| Compound | Symmetry | Case | Theory | Remark | Result | lab value |
|---|---|---|---|---|---|---|
| TiNiGe | P-62m | - | HSE06 hybrid DFT | - | calculated band gap 0.00 eV | - |
| CoGe2N2S2 | No. 12 | under 2 GPa | N12 | - | density of electronic states g(E) within roughly 0.2 eV on either side of the Fermi level 0.374 states/eV per atom | - |
| Zr3TaNi2 | Fmm2 | - | GGA-PBEsol | - | heat of formation -0.30 eV atom⁻¹ | - |
| CsCa4As3 | No. 123 | - | M08-HX | - | calculated band gap 3.02 eV | - |
| Na5NCl2 | No. 166 | - | PET-MAD-S 1.6 (machine-learned potential) | - | c44 15.41 GPa; Poisson's ratio (Voigt–Reuss–Hill average) 0.233; longitudinal wave speed c_L in a polycrystal 4.823 km s⁻¹; transverse acoustic velocity v_T in polycrystalline form 2.846 km s⁻¹; Θ_D (elastic) 341.4 K | - |
| Cu2GaAlS3Se | P1 | - | PBEsol0+SOC | - | calculated band gap 3.11 eV | - |
| Y2LuCrO | No. 123 | under 15 GPa | GGA-PBEsol | - | minimum optical phonon frequency ω_min at the Γ point (imaginary modes negative) 104.9 cm^-1 | - |
| Ba2FeGa | No. 160 | - | GGA-PBEsol | - | V/N 34.4 Å³/atom | - |
| NaYBi2O6 | No. 146 | - | r2SCAN meta-GGA | without LO-TO splitting | ω_max(Γ) 546 cm^-1 | - |
| delafossite PdCoO2 | No. 166 | uniaxial [0001] strain of +1% | PBEsol+DMFT | - | highest long-lived on-site d-electron moment in the paramagnetic (PM) phase 0.060 Bohr magnetons; maximum instantaneous local moment of a d shell 1.034 Bohr magnetons; quasiparticle mass enhancement 1.238 | - |
| CaCdGe | No. 129 | - | HSE06 hybrid DFT | - | minimum optical phonon frequency ω_min at the Γ point (imaginary modes negative) 79.72 cm^-1 | - |
| ZrTaSi | P-62m | on the lattice of ZrMoSi | HSE06 hybrid DFT | - | density of electronic states g(E) within roughly 0.2 eV on either side of the Fermi level 0.847 states/eV per atom | - |
| Ca3MgCu2 | P4/mmm | - | r2SCAN+SOC | - | calculated band gap 0.00 eV | - |
| GaAl2P2As | I-4m2 | +1.5% biaxial strain in the (001) plane | mBEEF | - | calculated band gap 1.95 eV | - |
| Hg3PI3 | No. 6 | - | r2SCAN meta-GGA | - | CBM effective mass 0.14 m0 | - |
| CaPbMo2O8 | No. 82 | - | DFT-LDA | - | V/N 13.1 Å³/atom | - |
| ordered Ba0.5Sr0.5Si2 | No. 216 | - | MS-PBEl | - | m_h* (harmonic average over directions) 0.278 m0 | - |
| YGaAl2N4 | Cm | - | GGA-PBEsol | - | transverse acoustic velocity v_T in polycrystalline form 3.563 km s⁻¹; Θ_D (elastic) 514.3 K | - |
| V2W2CN | I-4m2 | - | r2SCAN meta-GGA | - | ρλ along the c-axis 12.33 10⁻¹⁶ Ω m² | - |
| SrLa2F8 | No. 12 | - | r2SCAN meta-GGA | - | heat of formation -4.36 eV atom⁻¹ | - |
| SrAg4Sb2 | No. 166 | uniaxial [11-20] strain of +3% | rVV10 | - | density of electronic states g(E) within roughly 0.2 eV on either side of the Fermi level 0.142 states/eV per atom; elastic strain energy 1.974 meV/atom; uniaxial stress σ (positive in tension) 1.247 GPa | - |
| Pd5In | No. 189 | - | GGA-PBEsol | without LO-TO splitting | ω_max(Γ) 214 cm^-1 | - |
| TiMo2Sb | No. 40 | - | r2SCAN meta-GGA | - | V/N 16.5 Å³/atom | - |
| AlB2-type tantalum diboride | - | - | GGA-PBEsol | - | ρ_ph(300 K) in the ab plane 9.595 uOhm cm; phonon contribution to the c-axis resistivity at 300 K 9.375 uOhm cm; electron-phonon coupling parameter 0.854; electron MFP at 300 K 6.641 nm | resistivity 14 μΩ cm (295 K, handbook value), resistivity 14 μΩ cm |
| CsAgPo | No. 129 | under biaxial strain of +3% in the (001) plane, other dimensions fixed | r2SCAN meta-GGA | - | elastic strain energy 7.974 meV/atom; half-trace of the in-plane stress tensor (compression negative) 1.063 GPa | - |
| CrGeSTe | No. 166 | - | PBEsol+DMFT | - | highest long-lived on-site d-electron moment in the paramagnetic (PM) phase 4.313 Bohr magnetons; maximum instantaneous local moment of a d shell 4.398 Bohr magnetons | - |
| K2RbPS4 | I-42m | - | PET-OMat-S (machine-learned potential) | - | V/N 32.2 Å³/atom | - |
| WAlO4 | No. 12 | - | HSE06 hybrid DFT | - | minimum optical phonon frequency ω_min at the Γ point (imaginary modes negative) 160.2 cm^-1 | - |
| SrRh2P2 | No. 154 | - | r2SCAN meta-GGA | - | ρ 6.391 g/cm3; mean NN distance 2.448 angstrom; lattice constant a 6.732 angstrom; lattice parameter c 7.057 angstrom; average distance from the Rh site to its 4 nearest neighbors 2.329 angstrom | - |
| Ag2AuIn | F-43m | - | WC | - | V/N 18.1 Å³/atom | - |
| MgGeN2 | R-3m | -1.5% biaxial strain in the (10-10) plane | HSE06 hybrid DFT | - | calculated E_g^dir 4.443 eV | MgGeN2 (Pna21): band gap 4.28 eV (film, optical transmittance) |
| Sc2HfTe4 | Cmmm | +2% biaxial strain in the (001) plane, other dimensions held | SevenNet-0 (machine-learned potential) | - | minimum optical phonon frequency ω_min at the Γ point (imaginary modes negative) -39.64 cm^-1 | - |